{"compound": "Ba3V2O8", "space_group": "R-3m", "system": "+0.75% uniaxial strain along [1-100]", "method": "DFT (PBEsol)", "strain energy per atom [meV atom⁻¹]": 0.209, "σ_uniaxial (tensile > 0) [GPa]": 0.576}
{"compound": "trigonal Fe2Zn3", "space_group": "P-3m1, no. 164", "method": "PET-OMat-S (machine-learned potential)", "modulus of rigidity (Hill average) [GPa]": 23.19, "Young's modulus (Voigt–Reuss–Hill average) [GPa]": 64.00, "c11 [GPa]": 140.6, "c12 [GPa]": 99.51, "c13 [GPa]": 33.85, "c33 [GPa]": 185.0}
{"compound": "orthorhombic TiTa2C2", "space_group": "Immm, no. 71", "method": "HSE12s", "computed band-gap energy [eV]": 0.00}
{"compound": "monoclinic BeZn2STeSe", "space_group": "C2, no. 5", "method": "PET-MAD-S 1.6 (machine-learned potential)", "vt (polycrystal) [km/s]": 2.700, "Debye temperature from elastic wave velocities [K]": 321.6}
{"compound": "orthorhombic LaFe2SbAs", "space_group": "Cmcm, no. 63", "method": "DFT (PBEsol)", "density of states N(E) averaged over approximately EF ± 0.2 eV [states/eV per atom]": 0.953, "spin polarization ratio near the Fermi energy [%]": -49.11, "maximum local spin moment [μ_B]": 1.830}
{"compound": "gallium antimonide", "system": "pressure: 1.5 GPa", "method": "vdW-DF3-opt2", "volume per atom [A^3/atom]": 28.2}
{"compound": "Cd2Ag3", "space_group": "Immm", "method": "hybrid DFT (HSE06)", "wavenumber of the lowest-lying optical phonon at the Brillouin zone centre (negative if imaginary) [cm⁻¹]": 54.01}
{"compound": "hexagonal CaRuAs", "space_group": "P-6m2, no. 187", "method": "SevenNet-l3i5 (machine-learned potential)", "remark": "without LO-TO splitting", "highest Γ-point phonon frequency [cm⁻¹]": 296}
{"compound": "orthorhombic NiNO2F6", "space_group": "Cmmm, no. 65", "system": "pressure: 1.5 GPa", "method": "PBEsol+SOC", "magnetic moment [Bohr magnetons per atom]": 0.10}
{"compound": "Al4Se3S", "space_group": "Cm", "method": "HSE06+D3(BJ)", "bulk modulus [GPa]": 37}
{"compound": "orthorhombic MgHg2Se2Te", "space_group": "Imm2, no. 44", "method": "DFT (r2SCAN)", "volume per atom [A^3/atom]": 30.5}
{"compound": "monoclinic TaSi4C3Ge2", "space_group": "Cm, no. 8", "method": "HSE12", "computed band-gap energy [eV]": 0.00}
{"compound": "monoclinic PdGeS3", "space_group": "C2/m, no. 12", "method": "r²SCAN+rVV10", "volume per atom [A^3/atom]": 21.4}
{"compound": "cubic Ba2ScBiO6", "space_group": "Fm-3m, no. 225", "method": "hybrid DFT (HSE06)", "remark": "doubtful: it includes the strain energy of another functional's geometry", "formation energy from the elements [eV per atom]": -2.48}
{"compound": "rhombohedral In6AlP4As3", "space_group": "R3m, no. 160", "method": "DFT-LDA", "remark": "doubtful: it includes the strain energy of another functional's geometry", "formation energy from the elements [eV per atom]": -0.24}
{"compound": "cubic Mg3ZnTe4", "space_group": "P-43m, no. 215", "system": "(111) plane strained biaxially by +4.5%, remaining dimensions unchanged", "method": "PET-OMAD-S (machine-learned potential)", "strain energy per atom [meV atom⁻¹]": 32.47, "avg. in-plane stress (+ = tension) [GPa]": 3.295}
{"compound": "tetragonal CaZn2GeSi", "space_group": "I-4m2, no. 119", "method": "DFT-LDA", "density of states N(E) averaged over approximately EF ± 0.2 eV [states/eV per atom]": 0.169}
{"compound": "Bi3SbS4Te2", "space_group": "Pm", "method": "r²SCAN+D3(BJ)", "modulus of rigidity (Hill average) [GPa]": 18.87, "Young's modulus (Voigt–Reuss–Hill average) [GPa]": 47.31, "maximum phonon frequency at Γ (simulation cell) [cm⁻¹]": 253.1, "Hill-averaged Poisson ratio": 0.254}
{"compound": "tetragonal AuCu2SbS4", "space_group": "I-42m, no. 121", "system": "[001] axis strained uniaxially by +2%", "method": "PBEsol+D3(BJ)", "density of states N(E) averaged over approximately EF ± 0.2 eV [states/eV per atom]": 0.168}
{"compound": "monoclinic K2LuInO4", "space_group": "P2/m, no. 10", "method": "DFT (PBEsol)", "remark": "without LO-TO splitting", "highest Γ-point phonon frequency [cm⁻¹]": 504}
{"compound": "cubic MgMo2O4", "space_group": "Fd-3m, no. 227", "method": "DFT (PBEsol)", "remark": "without LO-TO splitting", "highest Γ-point phonon frequency [cm⁻¹]": 749}
{"compound": "hexagonal Sr2Ag2PAs", "space_group": "P-6m2, no. 187", "method": "DFT (PBEsol)", "c44 [GPa]": 32.43, "Hill-averaged Poisson ratio": 0.241, "polycrystalline longitudinal sound velocity [km/s]": 4.304, "vt (polycrystal) [km/s]": 2.513, "Debye temperature from elastic wave velocities [K]": 290.5}
{"compound": "monoclinic chromium gallium carbide", "space_group": "C2/m, no. 12", "method": "hybrid DFT (HSE06)", "remark": "doubtful", "wavenumber of the lowest-lying optical phonon at the Brillouin zone centre (negative if imaginary) [cm⁻¹]": 116.7}
{"compound": "monoclinic Cs2Au2Te5Se", "space_group": "C2, no. 5", "method": "hybrid DFT (HSE06)", "remark": "doubtful: it includes the strain energy of another functional's geometry", "formation energy referenced to the C2/c phases of CsAuSe3 and CsAuTe3 [meV atom⁻¹]": 6.825}
{"compound": "HfTi2FeOs2Al6", "space_group": "Imm2", "method": "DFT (PBEsol)", "formation energy from the elements [eV per atom]": -0.45}
{"compound": "trigonal BaBe2P2", "space_group": "P-3m1, no. 164", "method": "DFT (r2SCAN)", "volume per atom [A^3/atom]": 18.9}
{"compound": "tetragonal LuScNb2O8", "space_group": "I-4m2, no. 119", "method": "DFT (PBEsol)", "computed band-gap energy [eV]": 3.59}
{"compound": "C40 chromium disilicide", "system": "-1.5% biaxial strain parallel to (0001)", "method": "DFT (PBEsol)", "wavenumber of the lowest-lying optical phonon at the Brillouin zone centre (negative if imaginary) [cm⁻¹]": 208.3, "directionally averaged lattice thermal conductivity κL at 300 K [W m-1 K-1]": 30.54, "κL (⊥ c, 300 K) [W m-1 K-1]": 29.53, "c-axis lattice thermal conductivity at 300 K [W m-1 K-1]": 32.56, "mean phonon thermal conductivity κph at 300 K, excluding phonon-isotope scattering [W m-1 K-1]": 32.69, "measured": "unstrained CrSi2 (P6222): thermal conductivity 6 W/(m K) (ceramic, 298 K, pressed and sintered), thermal conductivity 10.5 W/(m K) (single crystal, in the basal plane, 300 K, less the electrons' part), thermal conductivity 14.5 W/(m K) (single crystal, along c, 300 K, less the electrons' part)"}
{"compound": "orthorhombic AgAsSe", "space_group": "Pnma, no. 62", "method": "DFT (PBEsol)", "volume per atom [A^3/atom]": 24.8}
{"compound": "monoclinic Pb2ZnSeS2", "space_group": "C2/c, no. 15", "system": "cell parameters taken from Pb2SnSeS2", "method": "DFT (PBEsol)", "remark": "without LO-TO splitting", "highest Γ-point phonon frequency [cm⁻¹]": 227}
{"compound": "monoclinic KTlS5", "space_group": "Cm, no. 8", "method": "DFT (r2SCAN)", "ρ [g/cm^3]": 3.419, "mean distance to the closest neighbouring atom [angstrom]": 2.361, "length of lattice vector a [angstrom]": 10.61, "b-axis length [angstrom]": 8.720, "unit cell dimension c [angstrom]": 4.387, "lattice angle β of the conventional cell [deg]": 104.9}
{"compound": "rhombohedral Al5PBi2Sb2", "space_group": "R3m, no. 160", "method": "DFT-LDA", "remark": "without LO-TO splitting", "highest Γ-point phonon frequency [cm⁻¹]": 417}